First-principles data

Calculations on monoclinic MnRuSb6 (space group C2/m) with r2SCAN+rVV10 yield a manganese 3d density of states at the Fermi energy per eV per manganese atom of 0.066, a ruthenium 4d density of states at the Fermi energy per eV per ruthenium atom of 0.037, an antimony 5s density of states at the Fermi energy per eV per antimony atom of 0.004 and an antimony 5p density of states at the Fermi energy per eV per antimony atom of 0.022.
Calculations on monoclinic C8H20ClCrNO3 (space group C2) with r2SCAN+rVV10 yield a mean Bader atomic volume of nitrogen of 7.2 Å3, a mean Bader atomic volume of hydrogen of 5.7 Å3, a mean Bader atomic volume of chromium of 7.7 Å3, a mean Bader atomic volume of carbon of 8.5 Å3, a mean Bader atomic volume of oxygen of 17.7 Å3 and a mean Bader atomic volume of chlorine of 31.6 Å3.
Calculations on Rh4ZnAl5 (space group P4/mmm) with r2SCAN yield a reflectance (λ = 450 nm) of 50 %, a reflectance (λ = 550 nm) of 52 %, a reflectance (λ = 633 nm) of 57 % and a reflectance (λ = 650 nm) of 57 %.
With r2SCAN, we obtain for trigonal Cd2F9LiRb3 (space group P-3m1) a bulk resistivity times mean free path along the axis where the product is largest of 239 ×10⁻¹⁶ Ω m² and a transport spin polarisation of -100 %.
With r2SCAN+rVV10, we obtain for monoclinic C4H8Cl2NpO3 (space group C2/c) a conduction-band effective mass along c of 4.3 m_0.
With r2SCAN, we obtain for Ca7H12Cl2 (space group P-6) a mean Bader atomic volume of calcium of 13.1 Å3, a mean Bader atomic volume of hydrogen of 10.9 Å3 and a mean Bader atomic volume of chlorine of 25.9 Å3.
Calculations on CsHgBr3 (space group Pm-3m) with HSE06 yield a bandgap calculated with spin–orbit coupling (SOC) of 0.00 eV. In the lab, CsHgBr3 (trigonal noncentrosymmetric, P32) shows a band gap of 3.0 eV (powder, UV-vis diffuse reflectance).
With r2SCAN+U+rVV10, we obtain for triclinic CsHg2I8Ti (space group P-1) an average net Bader charge per Cs atom of 0.84 e, an average net Bader charge per Hg atom of 0.46 e, an average net Bader charge per Ti atom of 1.64 e and an average net Bader charge per I atom of -0.43 e.